chalcostibite CuS2Sb [Pnma], (100) biaxial strain, ε = +2.4% by HSE06 -> calculated bandgap 1.34 eV; vs expt.: CuS2Sb (Pnma): optical gap 1.4 eV (taken as an indirect edge, at an unstated temperature, by diffuse reflectance, on a powder)
Ag2AlLa [R-3m] by WC -> calculated bandgap 0.00 eV
C5SiTi4W2 [P3m1], cell parameters taken from W2Mo4C5Si by HSE06 -> calculated bandgap 0.00 eV
Heusler Ru2SnZr by MS2 -> calculated bandgap 0.24 eV
Hf2Se3TaTe3 [P3m1], (0001) biaxial strain, ε = -3% by HSE06+D3(BJ) -> calculated bandgap 0.00 eV
Hg2SiTe4 [I-42m] by DSH -> calculated bandgap 1.53 eV
ordered SnSe0.8Te0.2 [R-3m] by r²SCAN -> calculated bandgap 0.00 eV; vs expt.: SnSe0.8Te0.2 (alloy, Pnma): optical gap 0.6 eV (298 K, Te content approximately 20%, near solubility limit)
HgZn3Se2Te2 [Cm] by MS0 -> calculated bandgap 0.31 eV